DFT results

When Mo3HfS8 (P-6m2) is calculated with GFN1-xTB (tight binding) (remark: doubtful: it relaxed to a cell whose proportions differ from the given one's by over 8%; without LO-TO splitting), the ω_max(Γ) is 389 1/cm. When InAl2Bi3 (P3m1) is calculated with PET-MAD-S 1.6 (machine-learned potential) (remark: without LO-TO splitting), the ω_max(Γ) is 300 1/cm. We ran DFT-PBEsol on monoclinic cesium dihydrogen phosphate (P21/m) (uniaxial strain ε = -4.5% along [001]) (remark: doubtful: two programs disagree under PBEsol; without LO-TO splitting) and found that its ω_max(Γ) is 2498 1/cm. Measurements on unstrained CsH2PO4 (P21) find a highest zone-centre phonon of 2680 cm⁻¹ (80 K, Raman). We ran PBE+D3(BJ) on WMoS2Te2 (P-6m2) (uniaxial strain ε = -1% along [0001]) (remark: without LO-TO splitting) and found that its ω_max(Γ) is 431 1/cm.